{"compound": "Ni6In2SnSb", "space_group": "P-6m2, #187", "system": "substitutional platinum on the nickel site (next to 2 In, 6 Ni and 3 Sb), 1 of 24 replaced", "method": "r²SCAN", "lattice parameter along the a axis [angstrom]": 4.178, "lattice constant c [angstrom]": 10.34, "⟨d⟩ from the doped site to its 11 NNs [angstrom]": 2.688, "change in cell volume per atom [%]": 1.675}
{"compound": "Li2ZrCoCu2Al3", "space_group": "Amm2", "method": "PET-OMat-S (machine-learned potential)", "atomic volume [A^3/atom]": 14.8}
{"compound": "Ca4AuGa3", "space_group": "Pmm2, #25", "system": "neutral calcium vacancy (next to 2 Au and 5 Ga), periodic cell with 32 atoms", "method": "r²SCAN", "density of states within about 0.4 eV of the Fermi energy [states/eV per atom]": 0.624}
{"compound": "Zr6CuGaGe", "space_group": "P-6, #174", "method": "PBEsol", "atomic volume [A^3/atom]": 19.5}
{"compound": "TiCoAgAl(110) surface", "space_group": "P4mm, #99", "system": "d_slab = 12.1 Å", "method": "HSE06", "E_vac − EF [eV]": 4.18}
{"compound": "HfSeTe", "space_group": "P21/m, #11", "system": "sheet, 1-layer slab", "method": "r²SCAN+D3(BJ)", "cleaving energy [J/m^2]": 0.31}
{"compound": "ScAs", "system": "(001) film, ~14 Å thick, outermost Sc replaced by Lu", "method": "N12-SX", "density of states within about 0.2 eV of the Fermi energy [states/eV per atom]": 0.083}
{"compound": "Sc5BiTe4", "space_group": "Immm, #71", "system": "neutral bismuth-on-scandium antisite (site 2 of 3), 30-site supercell, all Δμ = 0 relative to the elemental phases", "method": "PET-MAD-S 1.6 (machine-learned potential)", "formation energy [eV]": 2.72}
{"compound": "MnFe4Ge3", "space_group": "Im-3m, #229", "method": "TM", "remark": "doubtful: it includes the strain energy of another functional's geometry", "mixing enthalpy with respect to Im-3m Mn5Ge3 and Im-3m Fe5Ge3 [meV/atom]": -46.05}
{"compound": "FeSi", "space_group": "Pm-3m, #221", "method": "LDA", "density of states within about 0.2 eV of the Fermi energy [states/eV per atom]": 0.351, "mean Fermi velocity ⟨vF⟩ [10⁵ m/s]": 1.926}
{"compound": "In3Ga2P4Sb(010) surface", "space_group": "Cm, #8", "system": "d_slab = 6.2 Å", "method": "TM", "ionization energy [eV]": 5.19}
{"compound": "TaGe", "space_group": "F-43m, #216", "method": "BEEF-vdW", "atomic volume [A^3/atom]": 25.3}
{"compound": "SiGe(010) surface", "space_group": "Cm, #8", "system": "slab thickness 3.9 Å, H-passivated", "method": "LDA", "electron affinity χ [eV]": 2.94}
{"compound": "TiIr3", "space_group": "P63/mmc", "method": "PBEsol", "calculated electronic band gap [eV]": 0.00}
{"compound": "Ga3Al3P4As2", "space_group": "P3m1, #156", "system": "neutral gallium vacancy (site 1 of 3), periodic cell with 48 atoms", "method": "optB88-vdW", "calculated E_gap (HOMO-LUMO) [eV]": 0.000}
{"compound": "Y3Cu2(100) surface", "space_group": "Cmmm, #65", "system": "d_slab = 4.4 Å", "method": "MS0", "density of states within about 0.2 eV of the Fermi energy [states/eV per atom]": 1.312}
{"compound": "IrPdCuGa", "space_group": "F-43m, #216", "system": "neutral copper-on-gallium antisite, 32-site supercell, all Δμ = 0 relative to the elemental phases", "method": "HSE06", "remark": "doubtful: it includes the strain energy of another functional's geometry", "formation energy [eV]": 2.39}
{"compound": "Li2MgRuO4", "space_group": "P2/m, #10", "system": "neutral lithium-on-ruthenium antisite, periodic cell with 32 atoms", "method": "r²SCAN", "mean outward relaxation of the nearest neighbours around the defect [angstrom]": 0.133, "maximum change in position of a host atom [angstrom]": 0.179}
{"compound": "VFe6Ir", "space_group": "P4/mmm, #123", "system": "neutral iridium-on-iron antisite (site 2 of 3), periodic cell with 32 atoms", "method": "r²SCAN", "remark": "doubtful", "density of states within about 0.4 eV of the Fermi energy [states/eV per atom]": 0.477, "spin polarisation of the electronic states near the Fermi level [%]": -12.72, "net spin magnetic moment per cell [μ_B]": 57.91, "highest spin moment of any atom [μ_B]": 2.896}
{"compound": "RbMgBi(100) surface", "space_group": "P4/nmm, #129", "system": "d_slab = 12.4 Å", "method": "SevenNet-0 (machine-learned potential)", "surface formation energy [J/m^2]": 0.30}
{"compound": "SrSn4", "space_group": "Cmcm", "system": "(110) surface, 9.1 Å film", "method": "HSE06", "calculated electronic band gap [eV]": 0.00, "measured": "bulk SrSn4 (Cmcm): band gap 0 eV (a metal, no gap)"}
{"compound": "GaAl4N2P3(100) surface", "space_group": "I-4m2, #119", "system": "d_slab = 7.2 Å", "method": "HSE06", "calculated electronic band gap [eV]": 1.27}
{"compound": "RuCuAl4(101) surface", "space_group": "P4/mmm, #123", "system": "d_slab = 13.4 Å", "method": "r²SCAN", "remark": "doubtful: the k-mesh, or the interpolation on it, may be too coarse", "density of states within about 0.2 eV of the Fermi energy [states/eV per atom]": 0.462}
{"compound": "Ta3Mo", "space_group": "Immm", "system": "neutral Ta vacancy (site 2 of 2), 36-atom cell", "method": "r²SCAN", "density of states within about 0.4 eV of the Fermi energy [states/eV per atom]": 0.920}
{"compound": "PtSSe", "system": "sheet", "method": "HSE06", "calculated width of the largest electronic gap close to EF [eV]": 2.342, "calculated E_gap (HOMO-LUMO) [eV]": 2.342}
{"compound": "Mn13Si3", "space_group": "Pm-3m", "system": "Mg substituting for Mn (site 2 of 4), 1 in 26", "method": "r²SCAN", "remark": "doubtful: the cells may be in different spin or electronic states, so their differences needn't come from the stated change", "density of states within about 0.4 eV of the Fermi energy [states/eV per atom]": 0.744, "spin polarisation of the electronic states near the Fermi level [%]": -47.67, "net spin magnetic moment per cell [μ_B]": 23.59, "highest spin moment of any atom [μ_B]": 3.551}
{"compound": "FeCo4Ga3", "space_group": "P4/mmm", "method": "r²SCAN+rVV10", "density of states within about 0.4 eV of the Fermi energy [states/eV per atom]": 0.386, "highest spin moment of any atom [μ_B]": 3.055}
{"compound": "HfTa5W6", "space_group": "Immm", "method": "r²SCAN+SOC", "density of states within about 0.4 eV of the Fermi energy [states/eV per atom]": 0.877}
{"compound": "WMoSTe3", "space_group": "Pm, #6", "system": "neutral molybdenum vacancy (8-fold site), periodic cell with 24 atoms", "method": "r²SCAN+rVV10", "density of states within about 0.4 eV of the Fermi energy [states/eV per atom]": 0.424}
{"compound": "Sc2AgGa", "space_group": "Fm-3m, #225", "system": "substitutional platinum on the gallium site, 1 of 8 replaced", "method": "PBEsol", "density of states within about 0.4 eV of the Fermi energy [states/eV per atom]": 0.817}
{"compound": "Mn5Fe2(100) surface", "space_group": "C2/c, #15", "system": "d_slab = 10.7 Å", "method": "PBEsol", "remark": "doubtful", "mean nearest-neighbour (NN) spacing [angstrom]": 2.354, "slab thickness between the outermost nuclei [angstrom]": 9.970, "shortest interatomic contact [angstrom]": 2.340}
{"compound": "Sc4AgZn2Al", "space_group": "R-3m, #166", "system": "neutral scandium-on-aluminum antisite, periodic cell with 32 atoms", "method": "optB88-vdW", "density of states within about 0.4 eV of the Fermi energy [states/eV per atom]": 1.025}